Computed values

1. CHF₃ (P6₃, #173), at 3 GPa: HSE06+D3 calculated smallest direct gap 12.12 eV
2. Mg2InSbO6 (R3): HSE calculated smallest direct gap 4.209 eV
3. Br6 N1 O2 P1 (C2/m, #12): HSE06+D3(BJ) calculated smallest direct gap 1.192 eV
4. Be1 Hg2 Pb1 Te4 (R3m, #160): HSE calculated smallest direct gap 0.943 eV
5. indium monosulfide (InS) (Pnnm, #58), +4.5% shear strain between [010] and [001]: DD-r²SCANH calculated smallest direct gap 2.699 eV; vs experimental value: unstrained InS (Pnnm): smallest direct gap = 2.44 eV (single crystal, 300 K, optical measurements)
6. Al1 In1 N4 Y2 (Cmmm, #65): HSE calculated smallest direct gap 1.566 eV
7. zinc oxide (ZnO) (P3m1, #156), -2.4% uniaxial strain along [11-20]: HSE calculated smallest direct gap 2.377 eV, median energy of the optical transitions 10.18 eV; vs experimental value: unstrained ZnO (P63mc): band gap = 3.3 eV (298 K)
8. Li1 O6 Rh1 Si2 (R3, #146): HSE calculated smallest direct gap 4.637 eV, hole mass (harmonic mean over directions) 3.172 m_e
9. Ag1 F6 Rb2 Y1 (Fm-3m, #225), on the lattice of Rb2KYF6: HSE calculated smallest direct gap 5.212 eV, median energy of the optical transitions 15.83 eV
10. 15R-ZnS (R3m), -0.75% uniaxial strain along [0001]: GGA-PBEsol calculated smallest direct gap 2.182 eV; vs experimental value: unstrained ZnS (β, F-43m): band gap = 3.6 eV (0 K)
11. tetragonal calcium titanate perovskite, +1.5% uniaxial strain along [110]: CAM-B3LYP calculated smallest direct gap 6.844 eV; vs experimental value: unstrained CaTiO3 (orthorhombic perovskite, Pnma): smallest direct gap = 3.5 eV (Gamma-Gamma, approximate)
12. C₄H₄O₂ (P2₁, #4): GLLB-SC calculated smallest direct gap 5.877 eV
13. Fr3 Lu2 S6 Y1 (C2/m, #12): DD-r²SCANH calculated smallest direct gap 4.075 eV
14. PbSnO3 (P4mm): GW (G0W0 from PBE) calculated smallest direct gap 3.415 eV; vs experimental value: PbSnO3 (Fd-3m): band gap = 2.8 eV (powder, UV-vis diffuse reflectance)
15. O6 Sb2 W1 (C2/m, #12): HSE calculated smallest direct gap 2.302 eV; vs experimental value: O6 Sb2 W1 (P-1): band gap = 2.38 eV (nanostructure, UV-vis absorption edge of a suspension)
16. PbSrInSbO6 (F-43m): CAM-B3LYP calculated smallest direct gap 6.300 eV
17. ordered GeSe₀.₂₅Te₀.₇₅ (Cm, #8): GW (G0W0 from r²SCAN) calculated smallest direct gap 0.846 eV
18. Ge1 O8 Si1 Ti2 (I-4m2, #119): LDA calculated smallest direct gap 2.736 eV
19. low cristobalite (silica): sX-LDA calculated smallest direct gap 7.099 eV, hole mass (harmonic mean over directions) 1.869 m_e; vs experimental value: SiO2 (P42/mnm): optical gap = 8.75 eV (single crystal, 290 K, optical absorption threshold)
20. LaSO (Cmce), +2.4% shear strain between [100] and [001]: GGA-PBEsol calculated smallest direct gap 1.947 eV
21. Mo1 O8 V2 (Cmm2, #35), +2% biaxial strain in the (010) plane: r²SCAN calculated smallest direct gap 1.609 eV
22. silver aluminum sulfide (AgAlS₂) (Pna2₁, #33): HSE12s calculated smallest direct gap 3.485 eV; vs experimental value: AgAlS2 (I-42d): band gap = 3.13 eV (single crystal, room-temperature gap)
23. Na2 Se4 Sn1 Zn1 (I-42m, #121): r²SCAN calculated smallest direct gap 2.159 eV
24. Mg4Zn2S3Te3 (P3m1): AM05 calculated smallest direct gap 1.530 eV